PBE gives T′-neodymium cuprate a density of states within about 0.2 eV of the Fermi level of 1.416 states/eV per atom, a spin polarisation near the Fermi level of 94.19 % and a largest spin moment on one atom of 2.740 μB. In experiments on Nd2CuO4 (I4/mmm), the ordered moment is 1.3 μB (for Nd, 0.4 K, neutron diffraction).
PBEsol gives FePd (space group P-6m2, No. 187) a density of states within about 0.2 eV of the Fermi level of 0.900 states/eV per atom, a mean Fermi velocity of 3.530 10⁵ m/s, a spin polarisation near the Fermi level of -68.72 %, a largest spin moment on one atom of 2.899 μB, a Drude plasma energy (mean over directions) of 6.076 eV and a Drude plasma energy (in the basal plane) of 6.512 eV. Experimentally, FePd (CuAuI type, P4/mmm) has an ordered moment of 2.85 μB (for Fe).
PBE gives CuRhSbAs (space group P3m1, No. 156) a density of states within about 0.2 eV of the Fermi level of 0.646 states/eV per atom and a mean Fermi velocity of 5.267 10⁵ m/s.
LDA predicts that In3RbC5 (space group Amm2, No. 38) (remark: doubtful) has a density of states within about 0.2 eV of the Fermi level of 0.295 states/eV per atom.
LDA gives a sheet of NbSnS4 (+1.5% uniaxial strain in its plane, at right angles to a shortest lattice vector, other dimensions held) a density of states within about 0.2 eV of the Fermi level of 0.446 states/eV per atom, an energy relative to the unstrained cell of 1.859 meV/atom and a uniaxial stress, positive in tension of 1.084 N/m.
PBEsol gives TiHfGeSi3 (space group C2, No. 5) (+1% uniaxial strain along [100]) a density of states within about 0.2 eV of the Fermi level of 0.344 states/eV per atom, an energy relative to the unstrained cell of 1.264 meV/atom and a uniaxial stress, positive in tension of 2.573 GPa.
LDA gives scandium monotelluride (space group Fm-3m, No. 225) a density of states within about 0.2 eV of the Fermi level of 0.692 states/eV per atom, a mean Fermi velocity of 5.946 10⁵ m/s, a shear modulus (Hill average) of 35.77 GPa, a Young's modulus (Hill average) of 92.80 GPa, an elastic constant C11 of 192.9 GPa and an elastic constant C12 of 18.02 GPa.
WC gives SiTi (space group I-4m2) (on the lattice of SiGa) a density of states within about 0.2 eV of the Fermi level of 0.417 states/eV per atom and a mean Fermi velocity of 3.809 10⁵ m/s.